First-principles data

Fe3Pb4O8Cl in P4/mmm, no. 123, P = 12 GPa | r2SCAN | a-axis lattice constant: 3.833 Å | c-axis lattice parameter: 14.34 Å | crystal density: 9.146 g/cm³ | mean nearest-neighbour distance: 2.124 Å | shortest Pb–neighbor distance in the first coordination shell: 2.358 Å | longest Pb–neighbour distance in the first coordination sphere: 2.714 Å; vs measured: Fe3Pb4O8Cl (P4/mmm) at ambient pressure: a = 3.915, c = 15.309 Å (295 K, neutron powder diffraction); Fe3Pb4O8Cl (hematophanite, P4/mmm) at ambient pressure: density 7.7 g/cm³
CdBi2S4 in R-3m, +1.5% uniaxial strain along [1-100], other dimensions held | HSE06+D3 | mean nearest-neighbour distance: 2.709 Å | shortest S–neighbor distance in the first coordination shell: 2.696 Å | longest S–neighbour distance in the first coordination sphere: 2.982 Å
FeZn13 in C2/m | r2SCAN | electronic DOS in a window of about ±0.4 eV centered on the Fermi energy: 0.269 states/eV per atom
Mg2SbAs3 in Cmc21 | PBEsol | cell volume per atom: 27.5 Å³ per atom